Simulation summary

Q: What does mBJ give for SrCaWMoO8 (space group I-4) (remark: doubtful)?
A: The hole mass (harmonic mean over directions) is 2.984 m_e.

Task: estimate the DFT (LDA) result for SrAg2Al (space group R-3m).
Answer: volume 23.1 Å³ per atom

Q: What does DFT (LDA) give for ZrSe2 (space group C2/m) (remark: doubtful: the gap is so narrow that the bands may be crossed or inverted)?
A: The computed band gap is 0.02 eV.
Experiment gives ZrSe2 (P-3m1) an optical gap of 1.2 eV (nominal composition, actually Se-deficient, optical measurements).

Task: estimate the r²SCAN+SOC result for ScPt2In (space group P4/mmm).
Answer: density of states within about 0.2 eV of the Fermi level 0.418 states/eV per atom

Q: What does hybrid DFT (HSE06) give for ZnTa3B8 (space group P6/mmm)?
A: The lowest optical phonon at the zone centre (negative if imaginary) is -71.21 cm⁻¹.

Q: What does rVV10 give for NiTe (space group R-3m) (-2% uniaxial strain along [1-100])?
A: The density of states within about 0.2 eV of the Fermi level is 0.739 states/eV per atom, the mean Fermi velocity is 4.638 10⁵ m/s, the energy relative to the unstrained cell is 1.932 meV/atom and the uniaxial stress, positive in tension is -1.381 GPa.

Q: What does DD-r²SCANH give for TiO2(H)?
A: The computed smallest direct gap is 4.806 eV.
As measured, TiO2 (anatase, I41/amd) has a smallest direct gap of 3.5 eV.

Q: What does PET-OMAD-S (machine-learned potential) give for GeSi3 (space group R3m)?
A: The volume is 20.6 Å³ per atom.

Task: estimate the hybrid DFT (HSE06) result for CsRb2NaF4 (space group Imm2).
Answer: lowest optical phonon at the zone centre (negative if imaginary) 13.07 cm⁻¹

Q: What does DFT (PBEsol) give for ZrMo5 (space group Cmmm)?
A: The computed band gap is 0.00 eV.

Q: What does hybrid DFT (HSE06) give for CdAlAsSe (space group R3m)?
A: The computed band gap is 1.96 eV.

Task: estimate the EV93 result for MgCd3S4 (space group P3m1).
Answer: computed smallest direct gap 2.214 eV

Q: What does BLYP give for NaSe (space group Immm)?
A: The computed band gap is 0.00 eV.

Q: What does DFT (r2SCAN) give for L12 CrPd3 (space group Pm-3m) (+2.25% shear strain between [110] and [001]) (remark: not the ground state; without LO-TO splitting)?
A: The top optical phonon is 223 cm⁻¹.

Task: estimate the hybrid DFT (HSE06) result for Mg4NiCu (space group I422).
Answer: lowest optical phonon at the zone centre (negative if imaginary) 102.0 cm⁻¹

Task: estimate the DFT (LDA) result for RuCo2GeSi2 (space group P4mm).
Answer: computed band gap 0.00 eV

Q: What does DFT (r2SCAN) give for HgZnSeTe (space group R3m)?
A: The lattice constant a is 4.348 Å, the lattice constant c is 42.51 Å, the density is 6.765 g/cm³ and the mean distance to the nearest neighbour is 2.604 Å.

Task: estimate the DFT (r2SCAN) result for FrRbAg2Te2 (space group P-3m1).
Answer: lowest optical phonon at the zone centre (negative if imaginary) 35.23 cm⁻¹

Task: estimate the LDA (VWN) result for Co4HfZrGe4 (space group Cmmm).
Answer: density of states within about 0.4 eV of the Fermi level 0.720 states/eV per atom

Q: What does HISS give for BePb2Zn2Te5 (space group R3m)?
A: The mean electron mass is 0.55 electron masses.

Q: What does MACE-MPA-0 (machine-learned potential) give for ScIrRhAl (space group I-4m2)?
A: The highest zone-centre vibration of the computed cell is 323.9 cm⁻¹.

Q: What does hybrid DFT (HSE06) give for Sc3InYN5 (space group R3m)?
A: The computed band gap is 1.48 eV.

Task: estimate the DFT (r2SCAN) result for Mo2Zn (space group P-3m1).
Answer: volume 15.1 Å³ per atom

Q: What does DFT (LDA) give for TlScCdF6 (space group P312) (remark: doubtful: it relaxed to a cell whose proportions differ from the given one's by over 8%)?
A: The computed band gap is 3.78 eV.

Q: What does r²SCANh give for B3As2Sb (space group Imm2) (+2.4% biaxial strain in the (010) plane, other dimensions held)?
A: The computed smallest direct gap is 2.070 eV.

Q: What does MACE-MPA-0+D3(BJ) (machine-learned potential) give for tetradymite-type Sb2SeTe2 (at 4 GPa) (remark: without LO-TO splitting)?
A: The top optical phonon is 186 cm⁻¹.
When Sb2SeTe2 (rhombohedral tetradymite-type, R-3m) at ambient pressure is measured, the highest zone-centre phonon is 168 cm⁻¹ (300 K, polarised micro-Raman).

Q: What does DFT (r2SCAN) give for BaGaInS4 (space group P4/nbm)?
A: The lowest optical phonon at the zone centre (negative if imaginary) is 40.39 cm⁻¹, the mean electronic relative permittivity is 4.775, the long-wavelength refractive index (mean over directions) is 2.185 and the birefringence (extraordinary less ordinary index) is 0.230.

Q: What does hybrid DFT (HSE06) give for InCu2PSe4 (space group I-42m)?
A: The computed smallest direct gap is 0.808 eV and the hole mass (harmonic mean over directions) is 1.374 m_e.

Task: estimate the vdW-DF result for Na2ZnSnSTe3 (space group Cm).
Answer: computed band gap 0.00 eV

Task: estimate the DFT (PBEsol) result for Ca3Al2S6 (space group R3).
Answer: elastic constant C33 64.02 GPa, elastic constant C44 12.19 GPa, Poisson's ratio (Hill average) 0.311, longitudinal speed of sound in a polycrystal 4.384 km/s, transverse speed of sound in a polycrystal 2.294 km/s and elastic Debye temperature 263.7 K

Q: What does DFT (r2SCAN) give for YCd2AsO6 (space group R3)?
A: The computed band gap is 2.50 eV.

Q: What does SG4 give for WV2C2 (space group R-3m)?
A: The lowest optical phonon at the zone centre (negative if imaginary) is 174.9 cm⁻¹.